| Crystal | Symmetry | System | experiment | Method | Remark | Result |
|---|---|---|---|---|---|---|
| CrPt2 | Immm | - | - | SG4 | not the ground state; doubtful | transverse speed of sound in a polycrystal 2.946 km/s; elastic Debye temperature 408.3 K |
| RuCuAl2 | R3m | - | - | DFT-r2SCAN | - | density of states within about 0.2 eV of the Fermi level 0.472 states/eV per atom; Drude plasma energy (mean over directions) 5.534 eV; Drude plasma energy (in the basal plane) 4.996 eV; Drude plasma energy (along c) 6.477 eV; resistivity times mean free path, ρλ (mean over directions) 9.954 10⁻¹⁶ Ω m²; resistivity times mean free path, ρλ (in the basal plane) 10.99 10⁻¹⁶ Ω m² |
| In4SbAsBi2 | I-4 | - | - | MACE-MPA-0 (machine-learned potential) | - | bulk modulus 38 GPa |
| ZrPbTe | P4/nmm | - | - | DFT-PBEsol | - | density 9.441 g/cm³; mean distance to the nearest neighbour 2.997 Å; lattice constant a 4.148 Å; lattice constant c 8.711 Å; mean distance from the Pb site to its 8 nearest neighbours 3.039 Å |
| Ca3AsBrCl2 | P4/mmm | - | - | PET-OMAD-S (machine-learned potential) | without LO-TO splitting | top optical phonon 246 cm-1 |
| Ga5As4Sb | Imm2 | - | - | GFN1-xTB (tight binding) | - | bulk modulus 56 GPa |
| monoclinic arsenic tritelluride | - | (001) biaxial strain, ε = +2% | - | HSE06+D3 | - | lowest optical phonon at the zone centre (negative if imaginary) 38.25 cm⁻¹ |
| bismite (bismuth(III) oxide) | - | (001) biaxial strain, ε = +1.6% | unstrained Bi2O3 (α, monoclinic, P21/c): band gap 2.85 eV | r2SCAN+D4 | - | calculated band gap 2.78 eV |
| Au3In | Pm-3m | on the lattice of Pd3In | - | DFT-PBEsol | - | density of states within about 0.2 eV of the Fermi level 0.283 states/eV per atom; mean Fermi velocity 12.31 10⁵ m/s |
| CaRuNiO6 | P312 | same cell size and shape as BaRuNiO6 | - | DFT-PBEsol | - | lowest optical phonon at the zone centre (negative if imaginary) 34.11 cm⁻¹ |
| PdCu4 | I4/m | +2.25% strain applied along the [001] axis | - | HSE12s | - | density of states within about 0.2 eV of the Fermi level 0.235 states/eV per atom; energy relative to the unstrained cell 1.237 meV/atom; uniaxial stress, positive in tension 1.544 GPa |
| Cu2Al3 | I4/mmm | - | - | DFT-r2SCAN | - | density 5.023 g/cm³; mean distance to the nearest neighbour 2.605 Å; lattice constant a 2.750 Å; lattice constant c 18.18 Å; mean distance from the Cu site to its 8 nearest neighbours 2.605 Å |
| B3As2Sb | Imm2 | under biaxial strain of +2.4% in the (010) plane, other dimensions fixed | - | DFT-PBEsol | doubtful | static permittivity 11.1 |
| ZrHf2Ru3 | P4/mmm | - | - | PET-MAD-S 1.6 (machine-learned potential) | - | bulk modulus 139 GPa |
| BaSrZrS4 | P21/m | on the lattice of BaSrTiS4 | - | DFT-PBEsol | - | lowest optical phonon at the zone centre (negative if imaginary) -68.36 cm⁻¹; mean electronic relative permittivity 5.720; long-wavelength refractive index (mean over directions) 2.392 |
| MgAlIn2 | I-4m2 | - | - | DFT-HSE06 | - | lowest optical phonon at the zone centre (negative if imaginary) 84.46 cm⁻¹ |
| ZnCdSSe | Cm | - | - | DFT-r2SCAN | - | lowest optical phonon at the zone centre (negative if imaginary) 41.28 cm⁻¹; mean electronic relative permittivity 5.885; long-wavelength refractive index (mean over directions) 2.426 |
| Na2TiCrTe4 | P2/m | - | - | DFT-r2SCAN | - | energy of formation -0.86 eV/atom |
| indium tantalate (InTaO4) | Cmmm | (001) biaxial strain, ε = +4.5% | unstrained InTaO4 (P2/c): volume 11.98 Å³/atom (diffraction) | AM05 | - | volume 13.3 Å³/atom |
| HfZrVN3 | P63mc | - | - | PET-OMat-S (machine-learned potential) | - | volume 10.8 Å³/atom |
| Ag8Ga | I4/mmm | - | - | DFT-HSE06 | - | volume 17.5 Å³/atom |
| In3Ga2P3As2 | Imm2 | - | - | DFT-r2SCAN | - | energy of formation -0.40 eV/atom |
| AgCu2SbTe4 | I-42m | pressurized to 2 GPa | - | DFT-r2SCAN | - | lattice constant a 6.145 Å; lattice constant c 12.07 Å; density 6.320 g/cm³; mean distance to the nearest neighbour 2.593 Å; shortest distance from Te to its first shell of neighbours 2.535 Å; longest distance from Te to its first shell of neighbours 2.792 Å |
| ScHf2N3 | Immm | - | - | AM05 | - | volume 11.2 Å³/atom |
| MgScInGa | Pmmm | - | - | r2SCAN+D3(BJ)-ATM | - | density of states within about 0.2 eV of the Fermi level 0.290 states/eV per atom; mean Fermi velocity 8.039 10⁵ m/s; Drude plasma energy (mean over directions) 5.216 eV; resistivity times mean free path, ρλ (mean over directions) 15.90 10⁻¹⁶ Ω m² |
| Mg4ZnO5 | I4/mmm | under biaxial strain of +2.4% in the (001) plane, other dimensions fixed | - | HSE06+BSE | - | refractive index at 589 nm with excitons 1.923 |
| Sc2AlN3 | Immm | -1% strain applied along the [001] axis | - | DFT-HSE06 | - | calculated band gap 1.58 eV |
| NbOCl2Br | C2/m | - | - | DD-r2SCANH | - | calculated smallest direct gap 3.936 eV |
| Al6GaN3As4 | R3m | - | - | rVV10 | - | density of states within about 0.4 eV of the Fermi level 0.082 states/eV per atom |
| Ca2RhAuN | P4/mmm | - | - | DFT-r2SCAN | - | resistivity times mean free path, ρλ (along c) 6.476 10⁻¹⁶ Ω m² |
| LaAgZn2 | R-3m | - | - | r2SCAN+SOC | - | volume 21.8 Å³/atom |
| Zn4Sn2TeSe5 | C2/m | - | - | DFT-PBEsol | - | density of states within about 0.4 eV of the Fermi level 0.161 states/eV per atom; shear modulus (Hill average) 30.38 GPa; Young's modulus (Hill average) 79.09 GPa; Poisson's ratio (Hill average) 0.302; longitudinal speed of sound in a polycrystal 4.034 km/s; transverse speed of sound in a polycrystal 2.149 km/s |